Simulation summary

| Formula | Symmetry | System | observed | Theory | Remark | Result |
|---|---|---|---|---|---|---|
| GaAl2As3 | P3m1 | - | - | GGA-PBEsol | - | theoretical band gap 1.05 eV |
| CoNiAl2 | P4/mmm | - | - | LAK | - | electronic density of states near the Fermi level (within about 0.2 eV) 0.520 states/eV per atom; Fermi-surface average of v$_F$ 3.908 10⁵ m/s |
| monoclinic CrBr$_2$ | C2/m | - | - | rVV10 | not the ground state | max. atomic spin moment m$_s$ 3.487 μ_B |
| rhombohedral HfWMoC$_2$ | R3m | - | - | GGA-PBE | - | electronic density of states near the Fermi level (within about 0.2 eV) 0.685 states/eV per atom; direction-averaged Drude plasma frequency 4.685 eV; ab-plane unscreened plasma frequency 4.684 eV; ω$_p$ ∥ c 4.686 eV; ρ × λ (directional average) 9.379 10⁻¹⁶ Ω m²; basal-plane ρλ 9.155 10⁻¹⁶ Ω m² |
| cubic K$_2$MoCl$_6$ | Fm$\bar{3}$m | - | volume 26.55 Å³/atom (diffraction) | SevenNet-l3i5 (machine-learned potential) | - | V/N 28.2 Å^3/atom |
| BSb | - | sheet | - | GGA-PBE | doubtful | lowest Γ-point phonon frequency excluding acoustic modes (imaginary reported as negative) 76.04 cm⁻¹ |
| rhombohedral Zr$_2$AsO | R$\bar{3}$m | at 7.5 gigapascals | - | GGA-PBEsol | - | unit-cell parameter a 3.448 Å; lattice constant c 17.45 Å; ρ$_{calc}$ 7.583 g/cm³; mean distance to the closest neighbouring atom 2.382 Å |
| Al3AsP2 | P3m1 | - | - | PET-OMat-S (machine-learned potential) | - | E$_{form}$ -0.57 eV per atom |
| cubic Ni$_2$AgSn | Fm$\bar{3}$m | under biaxial strain of +2.4% in the (110) plane | - | GGA-PBEsol | - | ρ$_{calc}$ 9.879 g/cm³; mean distance to the closest neighbouring atom 2.613 Å; minimum first-shell coordination distance d$_{min}$ of Ag 2.631 Å; distance from Ag to its farthest first-shell neighbor 2.687 Å; (110) out-of-plane strain -2.217 % |
| Zr5CuSn3 | P63/mcm | - | - | PET-OMAD-S (machine-learned potential) | - | V/N 20.5 Å^3/atom |
| BeGeAs2 | R3m | - | - | revTPSS | - | V/N 19.9 Å^3/atom |
| monoclinic CoAuC$_2$Se$_2$ | Pc | under biaxial strain of -0.5% in the (001) plane | - | GGA-PBE | - | ΔE vs. the undeformed cell 0.485 meV/atom; average in-plane normal stress (+ tensile, − compressive) -1.148 GPa |
| C14 ZrMn2 | P63/mmc | - | - | GGA-PBE | - | electronic density of states near the Fermi level (within about 0.4 eV) 1.252 states/eV per atom; spin polarization around the Fermi energy 14.10 %; max. atomic spin moment m$_s$ 0.983 μ_B |
| tetragonal RuFe$_2$Pt | P4/mmm | - | - | GGA-PBEsol | - | V/N 12.8 Å^3/atom |
| trigonal ordered In$_{0.25}$Ga$_{0.75}$S | P3m1 | - | - | PBE+D3(BJ) | - | direction-averaged hole mass m$_h$ (harmonic mean) 0.379 m₀ |
| cubic C | Fd$\bar{3}$m | uniaxial strain ∥ [001]: -1% | - | DFT-LDA | - | ΔE vs. the undeformed cell 1.920 meV/atom; tension-positive uniaxial stress -10.78 GPa |
| trigonal TaSiC$_2$ | P3m1 | under biaxial strain of +2.25% in the (0001) plane | - | MACE-MPA-0 (machine-learned potential) | - | V/N 12.6 Å^3/atom |
| rhombohedral ordered Ge$_{0.7}$Si$_{0.3}$ | R3m | under biaxial strain of -1.5% in the (0001) plane | - | Tersoff (force field) | - | ΔE vs. the undeformed cell 6.027 meV/atom; average in-plane normal stress (+ tensile, − compressive) -3.033 GPa |
| monoclinic Nb$_2$CrSe$_4$ | C2/m | +2% uniaxial deformation along [100], cell otherwise fixed | - | r2SCAN meta-GGA | doubtful | electronic density of states near the Fermi level (within about 0.2 eV) 0.778 states/eV per atom; ΔE vs. the undeformed cell 3.539 meV/atom; tension-positive uniaxial stress 3.025 GPa |
| tetragonal ordered Si$_{0.75}$Sn$_{0.25}$ | P$\bar{4}$m2 | under biaxial strain of +1.6% in the (001) plane | - | GFN1-xTB (tight binding) | - | ΔE vs. the undeformed cell 3.573 meV/atom; average in-plane normal stress (+ tensile, − compressive) 1.475 GPa |
| Si2N2O | Cmc21 | +0.5% uniaxial strain along [001] | - | GGA-PBE | - | distance from O to its farthest first-shell neighbor 1.639 Å; mean transverse normal strain -0.060 % |
| monoclinic PtNi$_3$GeSi$_3$ | Pm | uniaxial strain ∥ [001]: -3% | - | SevenNet-l3i5 (machine-learned potential) | - | V/N 13.2 Å^3/atom |
| tetragonal HfCrN$_2$ | P4/mmm | - | - | PET-OMat-S (machine-learned potential) | - | E$_{form}$ -1.12 eV per atom |
| monoclinic ordered Cs$_{0.5}$Rb$_{0.5}$I$_4$ | Pc | - | - | HSE06@PBE | - | theoretical band gap 2.61 eV |
| B3NP2 | P3m1 | +1.5% uniaxial strain along [11-20] | - | revTPSS | - | theoretical minimum direct band gap 0.357 eV |
| Sr2Mn2O5 | Pbam | - | - | GGA-PBEsol | not the ground state | magnetization M 0.89 μ_B/atom |
| trigonal CuInSe$_2$ | P3m1 | under biaxial strain of +1% in the (0001) plane | unstrained CuInSe2 (chalcopyrite, I-42d): density 5.77 g/cm³ | GGA-PBEsol | - | unit-cell parameter a 4.108 Å; lattice constant c 6.681 Å; ρ$_{calc}$ 5.718 g/cm³; mean distance to the closest neighbouring atom 2.461 Å; minimum first-shell coordination distance d$_{min}$ of Se 2.408 Å; distance from Se to its farthest first-shell neighbor 2.676 Å |
| orthorhombic ordered Hf$_{0.75}$Ti$_{0.25}$O$_2$ | Amm2 | - | - | GGA-PBEsol | doubtful | direction-averaged hole mass m$_h$ (harmonic mean) 1.523 m₀ |
| A15 V$_3$Ga | - | - | - | GGA-PBEsol | - | electronic density of states near the Fermi level (within about 0.2 eV) 1.875 states/eV per atom |
| monoclinic CoNi$_2$RuSi$_4$ | Pm | at 6 gigapascals | - | r2SCAN meta-GGA | - | magnetization M 0.07 μ_B/atom |
| rhombohedral WSTe | R3m | - | - | PBE+D3(BJ) | - | lowest Γ-point phonon frequency excluding acoustic modes (imaginary reported as negative) 152.9 cm⁻¹ |
| GaN | - | - | - | GGA-PBEsol | - | lowest Γ-point phonon frequency excluding acoustic modes (imaginary reported as negative) 137.9 cm⁻¹ |